Crystal	Space group	Case	experiment	Functional	Remark	Volume [Å³/atom]
AuBiHg2	F-43m, cubic	-	-	PET-OMat-S (machine-learned potential)	-	25
Bi2Hf4KNaO12	Pmm2, orthorhombic	+1% biaxial strain in the (100) plane	-	GGA-PBEsol	-	14
F4MgSr	Cmc21, orthorhombic	-1% biaxial strain in the (001) plane	unstrained F4MgSr (P21): volume = 13.31 Å³/atom (298 K, diffraction)	CHGNet 0.3.0 (machine-learned potential)	-	14
In3Ni2	P-3m1, trigonal	-	volume = 17.65 Å³/atom (diffraction)	GGA-PBEsol	-	17
BaSrTiZrO6	Pmmm	-	-	SevenNet-0 (machine-learned potential)	-	14
Cd7ZnSe8	P3m1	-	-	GGA-PBEsol	-	28
T′-La2CuO4	I4/mmm	-	La2CuO4 (Cmce): volume = 13.58 Å³/atom (diffraction)	PET-OMat-S (machine-learned potential)	-	15
ZrTiSe4	P-4m2	-	ZrTiSe4 (P2/m): volume = 23.13 Å³/atom (diffraction)	GGA-PBEsol	-	22
Co4Cu	Cm	-	-	MEAM (force field)	-	11
GeSb2Se2Te2	Imm2, orthorhombic	-	-	r²SCAN	-	30
AgCu3O2	Cmce	+1% biaxial strain in the (001) plane	-	PET-OMAD-S (machine-learned potential)	-	14
rhombohedral GeSe	R3m	-	GeSe (Pnma): volume = 22.57 Å³/atom (diffraction)	PET-MAD-S 1.6 (machine-learned potential)	doubtful: it relaxed to a cell whose proportions differ from the given one's by over 8%	24
Re2SeTe3	P3m1, trigonal	at 6 GPa	-	PBE+D3(BJ)	-	20
InPd	Pm-3m, cubic	-	-	PET-MAD-S 1.6 (machine-learned potential)	-	18
Al3AsP2	P3m1, trigonal	-1.2% uniaxial strain along [0001]	-	GGA-PBE	-	22
B2CoCuEr	I-4m2, tetragonal	-	-	MACE-MPA-0 (machine-learned potential)	-	11
HfNbO6Sr2	I4/m, tetragonal	-1.5% biaxial strain in the (100) plane	-	r²SCAN	-	13
In4Se3S	P-3m1	P-3m1 order with 17% unlike pairs	-	PBE+D3(BJ)	-	28
AgCoZr2	Amm2, orthorhombic	-1.5% biaxial strain in the (010) plane	-	PET-OMat-S (machine-learned potential)	-	18
beta-tridymite O2Si	-	-	volume = 15.23 Å³/atom (diffraction)	BKS (force field)	-	17
GeSi5Sn2	Cm, monoclinic	+2.4% uniaxial strain along [001]	-	GGA-PBE	-	25
Sn2ZrTiO6	Fm-3m	-	-	GGA-PBEsol	-	13
TiW2CN2	P-6m2	-	-	PET-OMat-S (machine-learned potential)	-	10
NNb	P63mc, hexagonal	-	NNb (Fm-3m): volume = 10.57 Å³/atom (diffraction)	WC	-	13